DFT results

When Ge2S3Te (space group C2, no. 5) (-0.5% [010] uniaxial strain) is calculated with revTPSS, the effective mass of electrons is 0.44 m0.
We ran r2SCAN meta-GGA on AlAs2In2Sb (space group P-3m1, no. 164) and found that its heat of formation is -0.13 eV per atom.
When K2BaIrO4 (space group I-4m2) is calculated with DFT (PBEsol), the largest single-site spin moment (m_max) is 1.553 μB.
We ran HSEsol on Pb (elemental lead) (space group I4/mmm, no. 139) and found that its cell volume per atom is 29.6 Å³/atom. In experiments on Pb (Fm-3m), the volume is 30.32 Å³/atom (diffraction).
We ran SCAN+rVV10 on Se8SnTa2Zr (space group P2/m, no. 10) (+2% uniaxial deformation along [010], cell otherwise fixed) (remark: doubtful: the cells may differ in a second way, such as a distortion that only some of them made, so their differences needn't come from the stated change) and found that its E_strain is 1.110 meV/atom and its tension-positive uniaxial stress is 1.171 GPa.
When Al3O2SY9 (space group P-3m1, no. 164) is calculated with DFT-LDA, the theoretical band gap is 0.00 eV.
We ran DFT (PBEsol) on Li2MgSn (space group F-43m, no. 216) and found that its νH is 0.216, its longitudinal acoustic velocity (polycrystalline average) is 4.662 km/s, its polycrystalline transverse sound velocity is 2.805 km/s and its θD^el is 345.4 K.
When Al3As6Ga4InSb2 (space group Cm, no. 8) is calculated with HSE06 hybrid DFT, the theoretical smallest valence-to-conduction band gap at the same k-point is 0.959 eV.
We ran HSE06 hybrid DFT on AlIn2P2Sb (space group P-3m1, no. 164) and found that its electronic DOS in a window of about ±0.2 eV centered on the Fermi energy is 0.315 states/eV per atom.
We ran r2SCAN meta-GGA on GaGeKO4 (space group I-4, no. 82) and found that its Voigt–Reuss–Hill shear modulus is 22.51 GPa, its Hill-averaged Young's modulus is 58.38 GPa, its single-crystal elastic constant C11 is 111.1 GPa, its single-crystal elastic constant C12 is 25.33 GPa and its single-crystal elastic constant C13 is 33.20 GPa.
We ran r2SCAN meta-GGA on Ba2GaNbO6 (space group P4/mmm, no. 123) (-0.8% [100] uniaxial strain) (remark: without LO-TO splitting) and found that its highest Γ-point phonon frequency is 685 cm-1.
We ran DFT (PBEsol) on MgMnCu4Zn2 (space group P4/mmm) (-1.5% biaxial strain in the (100) plane) and found that its cell volume per atom is 12.6 Å³/atom.
We ran DFT (PBEsol) on Au3La2Pd2 (space group C2/m, no. 12) ((010) plane strained biaxially by +0.75%) and found that its electronic DOS in a window of about ±0.2 eV centered on the Fermi energy is 0.444 states/eV per atom, its E_strain is 0.714 meV/atom and its ⟨σ∥⟩ (tension positive) is 0.730 GPa.
We ran OFR2 on Co2Sc (space group Fd-3m, no. 227) and found that its magnetic moment per atom is 0.58 μ_B/atom.
We ran r2SCAN+SOC on Cl4Cs2I2Ta (space group I4/mmm, no. 139) and found that its cell volume per atom is 36.0 Å³/atom.
We ran HISS on CoSe8Zr4 (space group C2/m, no. 12) and found that its theoretical band gap is 0.00 eV.
We ran PET-OMat-S+D3(BJ) (machine-learned potential) on Ca4ClIN2 (space group R-3m, no. 166) and found that its Voigt–Reuss–Hill shear modulus is 40.45 GPa, its Hill-averaged Young's modulus is 98.48 GPa, its single-crystal elastic constant C11 is 126.4 GPa, its single-crystal elastic constant C12 is 33.19 GPa, its single-crystal elastic constant C13 is 25.86 GPa and its single-crystal elastic constant C33 is 103.6 GPa.
When BrCs4F3 (space group Pmmm, no. 47) is calculated with vdW-DF-cx (remark: doubtful), the direction-averaged hole mass mh (harmonic mean) is 0.959 m0.
When Lu2O7Os2 (space group Fd-3m, no. 227) is calculated with DFT (PBEsol), the electronic DOS in a window of about ±0.4 eV centered on the Fermi energy is 0.624 states/eV per atom, the near-EF spin polarization is -13.64 % and the largest single-site spin moment (m_max) is 0.330 μB.
We ran rev-vdW-DF2 on PtTe4W (space group P2/m, no. 10) and found that its average nearest-neighbor distance at the 6-coordinate W site is 2.735 angstrom.
When AlAu2BaSn (space group P4/nmm, no. 129) is calculated with r2SCAN meta-GGA, the lattice parameter along the a axis is 4.792 angstrom, the unit-cell parameter c is 10.68 angstrom, the D_calc is 9.170 g/cm3, the average nearest-neighbour interatomic distance is 2.842 angstrom, the shortest bond length from Au to its first coordination sphere is 2.556 angstrom and the distance from Au to its farthest first-shell neighbor is 2.938 angstrom.
We ran SevenNet-l3i5 (machine-learned potential) on Nb7V3 (space group C2/m, no. 12) and found that its Voigt–Reuss–Hill shear modulus is 21.83 GPa, its Hill-averaged Young's modulus is 62.90 GPa, its νH is 0.441, its longitudinal acoustic velocity (polycrystalline average) is 5.102 km/s, its polycrystalline transverse sound velocity is 1.663 km/s and its θD^el is 219.6 K.
We ran DFT (PBEsol) on Fe2Ni5W (space group I4/mmm, no. 139) and found that its cell volume per atom is 11.2 Å³/atom.
When PtS2 (platinum disulphide) (space group P63mc, no. 186) is calculated with MVS, the direction-averaged hole mass mh (harmonic mean) is 1.796 m0.